Calculated properties

Task: estimate the PBE result for FeMnSSe in R3m.
Answer: mean density of states in a window of roughly ±0.2 eV centred on E_F 0.459 states/eV per atom, average Fermi velocity 3.165 10⁵ m/s, spin polarization near E_F 54.14 % and maximum local spin moment 3.496 Bohr magnetons

Q: What does PBE+U give for Cs2K4Mn2O7 in Pc?
A: The maximum local spin moment is 2.880 Bohr magnetons.

Q: What does PBE give for Lu8Te in P-62m (uniaxial strain ε = -1% along [11-20])?
A: The theoretical E_g is 0.00 eV.

Task: estimate the PBE+U result for Li2Fe2SeO6 in C2/m.
Answer: net magnetization 0.00 μB/atom

Q: What does rVV10 give for SiC in P3m1?
A: The ΔH_f is 0.52 eV/atom.
Experiment gives SiC (cubic, beta, F-43m) a formation enthalpy of -65.3 kJ/mol (298.15 K).

Task: estimate the PET-OMAD-S (machine-learned potential) result for CaGa2As2 in R-3m ([11-20] axis strained by +2%, remaining dimensions unchanged).
Answer: minimum optical phonon frequency ω_min at the Γ point (imaginary modes negative) 68.99 1/cm

Task: estimate the r²SCAN result for Y2NiBiO7 in Imma.
Answer: net magnetization 0.09 μB/atom

Task: estimate the PBE result for K2WCl6 in Fm-3m (at 1 GPa).
Answer: density of states at the Fermi energy 1.374 states/eV per atom

Q: What does SevenNet-l3i5 (machine-learned potential) give for beta-Si3N4 in P63/m (started as P63)?
A: The K_0 is 228 GPa.
Experiment gives it a bulk modulus of 270 GPa (equation of state).

Task: estimate the PBE result for VFeNiSi in I-4m2 (external pressure of 8 GPa).
Answer: net magnetization 0.00 μB/atom

Task: estimate the PBEsol result for Ag6GaSb in Pmm2.
Answer: length of lattice vector a 4.717 Å, b-axis lattice constant 5.858 Å, unit cell dimension c 5.077 Å, calculated density 9.928 g/cm³ and avg. NN distance r_NN 2.860 Å

Task: estimate the PBE result for CSi2 in C2/m (under biaxial strain of -2.4% in the (100) plane).
Answer: V/N 13.0 Å³/atom

Task: estimate the RPBE result for a sheet of BiOI (+3% uniaxial strain along a shortest lattice vector).
Answer: electron affinity χ 4.54 eV

Q: What does PBE give for Sr2HfSnO6 in P4/mmm?
A: The calculated density is 6.725 g/cm³, the avg. NN distance r_NN is 2.226 Å, the length of lattice vector a is 4.135 Å, the unit cell dimension c is 8.211 Å and the mean bond length between the Hf site and its 6 nearest neighbours is 2.065 Å.

Task: estimate the PBEsol result for Mn2Fe2PdNi11 in Amm2 (under biaxial strain of +1% in the (100) plane).
Answer: mean density of states in a window of roughly ±0.4 eV centred on E_F 0.846 states/eV per atom, spin polarization near E_F -23.26 %, maximum local spin moment 3.307 Bohr magnetons, strain energy per atom 1.689 meV per atom and average in-plane normal stress (+ tensile, − compressive) 2.480 GPa

Q: What does PBE+D3(BJ) give for ordered Mg0.5Zn0.5Cl2 in P2/m (using the CdZnCl4 cell parameters)?
A: The minimum optical phonon frequency ω_min at the Γ point (imaginary modes negative) is 85.74 1/cm, the average ε_∞ is 3.108 and the n_∞ (orientational average) is 1.763.

Q: What does r2SCAN+rVV10 give for MoReS4 in P-6m2 (external pressure of 4 GPa)?
A: The mean density of states in a window of roughly ±0.2 eV centred on E_F is 0.468 states/eV per atom.

Q: What does PBE give for Co2Cu2InGa in P-6m2?
A: The ΔH_f is 0.12 eV/atom.

Q: What does LAK give for Nb3W2Mo in P3m1 (uniaxial strain ε = -1.6% along [11-20])?
A: The mean density of states in a window of roughly ±0.2 eV centred on E_F is 0.680 states/eV per atom.

Task: estimate the PBE result for TiTaNbAl9 in Fmm2.
Answer: ΔH_f -0.39 eV/atom

Q: What does PBEsol give for Ba2Mn3As2O2 in I-4m2 ([110] axis strained by -3%, remaining dimensions unchanged)?
A: The mean density of states in a window of roughly ±0.2 eV centred on E_F is 0.439 states/eV per atom, the maximum local spin moment is 3.269 Bohr magnetons, the strain energy per atom is 7.007 meV per atom and the uniaxial tensile stress (negative in compression) is -4.271 GPa.

Q: What does LDA give for HfZn3 in Pm-3m (remark: without LO-TO splitting)?
A: The highest phonon wavenumber at q = 0 (without LO–TO splitting) is 212 1/cm.

Task: estimate the PBE result for MoNbN2 in P-6m2.
Answer: length of lattice vector a 2.956 Å, unit cell dimension c 5.502 Å, calculated density 8.647 g/cm³, avg. NN distance r_NN 2.184 Å, distance from molybdenum to the closest atom in its first coordination shell 2.176 Å and longest center-to-vertex distance in the Mo coordination polyhedron 2.176 Å

Q: What does rev-vdW-DF2 give for FeNbSe4 in P-6m2 (uniaxial strain ε = -0.75% along [11-20])?
A: The unit cell dimension c is 12.25 Å, the calculated density is 6.367 g/cm³, the avg. NN distance r_NN is 2.506 Å, the distance from iron to the closest atom in its first coordination shell is 2.421 Å, the longest center-to-vertex distance in the Fe coordination polyhedron is 2.426 Å and the mean ε_trans is 0.184 %.

Q: What does LDA give for wurtzite CdSe ([11-20] axis strained by +3%, remaining dimensions unchanged)?
A: The avg. NN distance r_NN is 2.630 Å, the distance from selenium to the closest atom in its first coordination shell is 2.630 Å and the longest center-to-vertex distance in the Se coordination polyhedron is 2.639 Å.

Task: estimate the r2SCAN+rVV10 result for Ge2BiGaTe5 in P3m1 ([1-100] axis strained by +3%, remaining dimensions unchanged).
Answer: uniaxial tensile stress (negative in compression) 1.059 GPa

Task: estimate the PET-OMat-S (machine-learned potential) result for TiMoCo2 in Fm-3m.
Answer: V/N 13.5 Å³/atom

Q: What does PET-MAD-S 1.6 (machine-learned potential) give for Pb3SiS8 in R-3m (+0.8% biaxial strain in the (0001) plane)?
A: The strain energy per atom is 0.591 meV per atom and the average in-plane normal stress (+ tensile, − compressive) is 0.496 GPa.

Q: What does PBEsol give for BaMn2SnO6 in P4/mmm (at 1.5 GPa)?
A: The theoretical E_g is 0.00 eV.

Task: estimate the WC result for TaNiAl2 in I4/mmm.
Answer: mean density of states in a window of roughly ±0.2 eV centred on E_F 0.867 states/eV per atom and average Fermi velocity 2.577 10⁵ m/s

Task: estimate the PBEsol result for ordered K0.5Na0.5F in R-3m.
Answer: ΔH_f -2.67 eV/atom

Task: estimate the PBE result for Tl4AgInH8 in Cmmm.
Answer: calculated density 6.476 g/cm³, avg. NN distance r_NN 2.066 Å, length of lattice vector a 7.284 Å, b-axis lattice constant 7.947 Å, unit cell dimension c 9.287 Å and mean bond length between the Tl site and its 8 nearest neighbours 2.876 Å